| crystal | space group | system | functional | computed band-gap energy [eV] | expt. |
|---|---|---|---|---|---|
| Al1 As2 Ga1 | Cm | - | HSE06@PBE | 1.7 | - |
| B2 Fe1 | Pnma | (010) in-plane biaxial strain of -2% | GW (G0W0@PBE) | 0.5 | - |
| TiCo6Ge6 | P6/mmm | -1% biaxial strain in the (11-20) plane | DFT (LDA) | 0.0 | - |
| Hf2 Nb1 O8 Zr1 | Pmm2 | (010) in-plane biaxial strain of -2.4% | PBEsol+SOC | 0.0 | - |
| Ge2 In2 O5 | P-3m1 | - | GW (G0W0@PBEsol) | 0.6 | - |
| Be3ZnO4 | Amm2 | - | GW (G0W0@PBE) | 5.9 | - |
| Ge1 S4 Sc2 | I-4m2 | - | DFT-PBE | 0.3 | - |
| O4 Si1 Sn1 | Cmmm | - | PBE0@PBE | 4.8 | - |
| NbSiC2 | P63mc | - | RPBE | 0.0 | - |
| InGaSe2 | R3m | - | PBE+D3(BJ) | 0.3 | - |
| N5 V2 W3 | P-6m2 | - | rSCAN | 0.0 | - |
| beta-Li3PO4 | Pmn21 | +2.4% strain along [001], no Poisson relaxation | DFT-PBEsol | 5.7 | unstrained Li3PO4 (Pnma): optical gap = 8.16 eV (single crystal, 293 K, optical absorption edge at K = 100 cm-1) |